DFT results

Crystal & Space group & Theory & Formation energy [eV per atom] & measured \\
\hline
zinc germanate & R3̄, #148 & revPBE+D3 & -1.45 & - \\
Mn₂Ti & P6₃/mmc, #194 & revPBE+D3 & -0.31 & formation enthalpy = -87 kJ/mol (give or take 0.023, at 298 K, by drop calorimetry) \\
AlB2-type yttrium diboride & - & HSE06+D3 & -0.72 & - \\
zinc-blende BeS & F-43m & vdW-DF2 & -1.25 & formation enthalpy = -233.9 kJ/mol (298 K) \\